Calculated properties

HSE12 run on Ir3RhAl4 in I4/mmm, tetragonal, (100) slab, film thickness 10.6 Å finished: work function = 5.2 eV
GAM run on InVO4-III finished: volume = 14 Å³ per atom [measured: volume = 13.53 Å³/atom (diffraction)]
HSE06 run on Ba3FeO4 in R-3c, rhombohedral, substitutional copper on the iron site, 1/4 substitution finished: calculated gap between filled and empty levels = 1.623 eV, net spin moment of the cell = 13 μB, largest spin moment on one atom = 3.505 μB
r2SCAN run on La4Pt2Pd2AsP3 in Imm2, orthorhombic finished: mean distance from As to its 3 nearest neighbours = 2.541 Å
r²SCAN+D3(BJ)+SOC run on Pt5Cu6Zn in Immm, orthorhombic, (001) slab, film thickness 5.7 Å finished: work function = 5.2 eV
SG4 run on Ba4PtAg2 in C2/m, monoclinic finished: density of states within about 0.2 eV of the Fermi level = 0.600 states/eV per atom
HSE06 run on VRu2Zn in Fm-3m, cubic, neutral zinc-site vacancy, supercell of 32 atoms finished: density of states within about 0.4 eV of the Fermi level = 0.705 states/eV per atom
PBEsol run on ordered In0.75Ga0.25Te in R-3m, rhombohedral finished: bulk modulus = 49 GPa
r²SCAN+rVV10 run on RhNi3Si2 in Pmc2_1, orthorhombic, (010) slab, film thickness 20.7 Å finished: density of states within about 0.2 eV of the Fermi level = 0.284 states/eV per atom
PET-OMAD-S (machine-learned potential) run on La2PtSe in P6_3/mmc, hexagonal (remark: without LO-TO splitting) finished: top optical phonon = 158 cm⁻¹
vdW-DF3-opt2 run on Zr2AgAl2 in P4/mbm, tetragonal, (100) slab, film thickness 16.6 Å (remark: doubtful: it includes the strain energy of another functional's geometry) finished: surface energy = 2.0 J/m²
CHGNet 0.3.0 (machine-learned potential) run on HfMnO4 in P2/c (remark: not the ground state) finished: shear modulus (Hill average) = 59.77 GPa, Young's modulus (Hill average) = 158.0 GPa, Poisson's ratio (Hill average) = 0.322, longitudinal speed of sound in a polycrystal = 5.500 km/s, transverse speed of sound in a polycrystal = 2.820 km/s, elastic Debye temperature = 423.4 K